Q: What does PBEsol give for Ni4S5F3 (Imm2, no. 44)?
A: The net magnetic moment μ is 0.25 μ_B/atom.

Q: What does PBE give for indium(III) nitride?
A: The compression modulus is 121 GPa.
In the lab, it shows a bulk modulus of 125 GPa (wurtzite, X-ray diffraction).

Q: What does PBE0@PBE give for Ge2Bi2Te5 (Cm, no. 8) (under biaxial strain of +2% in the (100) plane, other dimensions fixed) (remark: doubtful: the step to a band edge, which was taken from another method's bands, may not hold here)?
A: The calculated minimum vertical band gap is 1.288 eV.

Task: estimate the LDA result for a two-dimensional crystal of BiSb3S6 (biaxially strained in plane by -0.8%).
Answer: average nearest-neighbor distance 2.641 angstrom, thickness between the outermost atoms 6.538 angstrom, distance from sulfur to the closest atom in its first coordination shell 2.540 angstrom and longest S–neighbour distance in the first coordination sphere 2.951 angstrom

Task: estimate the revTPSS result for GeBiSbS4 (R3m, no. 160) (remark: doubtful: the gap is so narrow that the bands may be inverted).
Answer: direction-averaged hole mass mh (harmonic mean) 0.458 mₑ

Q: What does MACE-MPA-0 (machine-learned potential) give for SnPb3TeSe3 (Cm)?
A: The mean atomic volume is 31.6 Å³/atom.

Q: What does PBE give for Fe3Ni4 (C2/m, no. 12) (-3% equibiaxial strain in (100))?
A: The mean atomic volume is 10.9 Å³/atom.

Q: What does PBE+D3(BJ) give for CdAsTe3 (C2/m, no. 12) (-2% equibiaxial strain in (001))?
A: The energy relative to the unstrained structure is 5.017 meV atom⁻¹ and the average in-plane stress (σxx + σyy)/2 (tensile > 0) is -1.276 GPa.

Task: estimate the SCAN result for Ba2ZrNbO6 (Fm-3m, no. 225).
Answer: N(E) within ~0.2 eV of EF 0.228 states/eV per atom

Task: estimate the rev-vdW-DF2 result for ordered W0.5Mo0.5Se2 (P-6m2, no. 187).
Answer: ΔEf -0.62 eV atom⁻¹

Q: What does PET-MAD-S 1.6 (machine-learned potential) give for ZrSi4C5 (P3m1, no. 156)?
A: The frequency of the lowest Γ-point optical mode (negative values denote imaginary frequencies) is 58.04 cm⁻¹.

Task: estimate the PBEsol result for Pt3PdGeSi3 (Pm, no. 6) (16 GPa).
Answer: a 5.471 angstrom, lattice constant b 3.509 angstrom, unit cell dimension c 5.867 angstrom, D_calc 12.51 g/cc, average nearest-neighbor distance 2.402 angstrom and average Pd-site bond length (10 nearest neighbors) 2.616 angstrom

Q: What does PBE give for MgSnSTe (P4/mmm, no. 123)?
A: The mean atomic volume is 26.0 Å³/atom.

Q: What does PET-MAD-S 1.6 (machine-learned potential) give for a two-dimensional crystal of ordered Mo0.75W0.25S2 (biaxially strained in plane by +3.2%)?
A: The energy relative to the unstrained structure is 31.64 meV atom⁻¹ and the average in-plane stress (tensile positive) is 4.890 N/m.

Q: What does r2SCAN give for Ir2Si (P63/mmc, no. 194)?
A: The ΔEf is -0.31 eV atom⁻¹.

Q: What does r2SCAN give for ordered Hf0.5Zr0.5C (R-3m, no. 166)?
A: The N(E) within ~0.2 eV of EF is 0.126 states/eV per atom.

Task: estimate the PBE+U result for K2NaVO3 (P42/mnm, no. 136).
Answer: largest local spin magnetic moment μ_spin 0.000 μB

Q: What does PBE give for CsAgCl2 (Cmcm)?
A: The calculated minimum vertical band gap is 2.628 eV.

Q: What does SevenNet-l3i5+D3(BJ) (machine-learned potential) give for rock salt strontium telluride (Fm-3m, no. 225)?
A: The arithmetic mean of the Voigt and Reuss shear moduli is 16.42 GPa, the E_Hill is 42.99 GPa, the stiffness matrix element C11 is 80.32 GPa, the stiffness matrix element C12 is 16.06 GPa, the stiffness matrix element C44 is 10.11 GPa and the Poisson's ratio (Voigt–Reuss–Hill average) is 0.309.

Task: estimate the SevenNet-l3i5 (machine-learned potential) result for SrAl2ZrO6 (P4/mmm, no. 123).
Answer: frequency of the lowest Γ-point optical mode (negative values denote imaginary frequencies) -225.2 cm⁻¹

Task: estimate the PBE+U result for Sr2LaNi4O8 (Amm2).
Answer: net magnetic moment μ 0.23 μ_B/atom

Task: estimate the PBEsol result for Ga3As2Sb (P3m1).
Answer: a 4.116 angstrom, unit cell dimension c 10.09 angstrom, D_calc 5.395 g/cc and average nearest-neighbor distance 2.481 angstrom

Task: estimate the PBE result for Mn3Ge5As6 (I-4, no. 82).
Answer: mean atomic volume 20.6 Å³/atom

Task: estimate the PBEsol result for orthorhombic zinc monoantimonide.
Answer: mean atomic volume 23.8 Å³/atom
In experiments on it, the volume is 24.41 Å³/atom (diffraction).